First-principles data

Experimentally, unstrained Li (Im-3m) has a resistivity of 8.55 μΩ cm (273 K, conductivity). Experimentally, unstrained Li (bcc, Im-3m) has a resistivity of 8.5 μΩ cm. Experimentally, unstrained Li (phase not stated) has an electron–phonon coupling constant of 0.4 (recommended thermodynamic lambda).
Q: What does r2SCAN give for hexagonal close-packed metallic lithium (-3% uniaxial strain along [0001])?
A: The phonon-limited basal-plane resistivity at 300 K is 9.349 uOhm cm, the phonon-limited electrical resistivity ρc at 300 K is 8.370 uOhm cm, the electron-phonon coupling strength λ is 0.350 and the mean free path le of conduction electrons at 300 K is 11.81 nm.

In experiments on unstrained AuIn2 (Fm-3m), the resistivity is 8 μΩ cm (295 K, quoted from Jan et al.) and the resistivity is 6.3 μΩ cm (273 K).
Q: What does PBEsol give for AuIn2 (Fm-3m) (+0.8% biaxial strain in the (001) plane)?
A: The phonon-limited basal-plane resistivity at 300 K is 7.799 uOhm cm, the phonon-limited electrical resistivity ρc at 300 K is 8.154 uOhm cm, the electron-phonon coupling strength λ is 0.400 and the mean free path le of conduction electrons at 300 K is 15.06 nm.

Task: estimate the PBEsol result for TaWGe4 (P4/mmm, tetragonal) (on the lattice of TaWSi4).
Answer: phonon-limited basal-plane resistivity at 300 K 9.514 uOhm cm, phonon-limited electrical resistivity ρc at 300 K 26.53 uOhm cm, electron-phonon coupling strength λ 0.170 and mean free path le of conduction electrons at 300 K 16.61 nm

Experimentally, TiAl (phase not stated) has a resistivity of 48.5 μΩ cm (fused sample).
Task: estimate the PBEsol result for gamma titanium monoaluminide.
Answer: phonon-limited basal-plane resistivity at 300 K 16.73 uOhm cm, phonon-limited electrical resistivity ρc at 300 K 31.45 uOhm cm, electron-phonon coupling strength λ 0.439 and mean free path le of conduction electrons at 300 K 5.096 nm

When NbSiAs (P4/nmm) is measured, the resistivity is 410 μΩ cm (300 K).
Q: What does PBEsol give for NbSiAs (P4/nmm, tetragonal) (remark: doubtful: the k-mesh, or the interpolation on it, may be too coarse)?
A: The phonon-limited basal-plane resistivity at 300 K is 35.78 uOhm cm, the phonon-limited electrical resistivity ρc at 300 K is 47.37 uOhm cm, the electron-phonon coupling strength λ is 0.164 and the mean free path le of conduction electrons at 300 K is 14.36 nm.

Q: What does PBEsol give for Pt2Cu (P-3m1, trigonal) (on the lattice of Al2Cu)?
A: The phonon-limited basal-plane resistivity at 300 K is 10.02 uOhm cm, the phonon-limited electrical resistivity ρc at 300 K is 9.372 uOhm cm, the electron-phonon coupling strength λ is 0.347 and the mean free path le of conduction electrons at 300 K is 7.097 nm.

Q: What does PBEsol give for shandite-type Ni3In2S2?
A: The phonon-limited basal-plane resistivity at 300 K is 27.32 uOhm cm, the phonon-limited electrical resistivity ρc at 300 K is 51.08 uOhm cm, the electron-phonon coupling strength λ is 0.263 and the mean free path le of conduction electrons at 300 K is 6.846 nm.

Task: estimate the r2SCAN result for lutetium diboride (P6/mmm, hexagonal) (on the lattice of MgB2).
Answer: phonon-limited basal-plane resistivity at 300 K 6.387 uOhm cm, phonon-limited electrical resistivity ρc at 300 K 7.594 uOhm cm, electron-phonon coupling strength λ 0.329 and mean free path le of conduction electrons at 300 K 16.11 nm

Task: estimate the r2SCAN result for Ta2NbCN2 (P3m1).
Answer: phonon-limited basal-plane resistivity at 300 K 15.16 uOhm cm, phonon-limited electrical resistivity ρc at 300 K 175.7 uOhm cm, electron-phonon coupling strength λ 0.306 and mean free path le of conduction electrons at 300 K 6.667 nm

When unstrained Y2C (R-3m) is measured, the resistivity is 446 μΩ cm (293 K) and the resistivity is 217 μΩ cm (polycrystal, 300 K).
Q: What does PBEsol give for yttrium hypocarbide (R-3m, rhombohedral) (+4.5% biaxial strain in the (0001) plane, other dimensions held)?
A: The phonon-limited basal-plane resistivity at 300 K is 58.69 uOhm cm, the phonon-limited electrical resistivity ρc at 300 K is 211.3 uOhm cm, the electron-phonon coupling strength λ is 0.310 and the mean free path le of conduction electrons at 300 K is 2.898 nm.

Experimentally, VB2 (P6/mmm) has a resistivity of 16 μΩ cm and a resistivity of 23 μΩ cm (AlB2 type).
Task: estimate the PBEsol result for AlB2-type vanadium diboride.
Answer: phonon-limited basal-plane resistivity at 300 K 8.398 uOhm cm, phonon-limited electrical resistivity ρc at 300 K 6.304 uOhm cm, electron-phonon coupling strength λ 0.306 and mean free path le of conduction electrons at 300 K 9.912 nm

Task: estimate the PBEsol result for epsilon-dititanium nitride (+1.2% biaxial strain in the (001) plane).
Answer: phonon-limited basal-plane resistivity at 300 K 36.73 uOhm cm, phonon-limited electrical resistivity ρc at 300 K 13.45 uOhm cm, electron-phonon coupling strength λ 0.353 and mean free path le of conduction electrons at 300 K 5.858 nm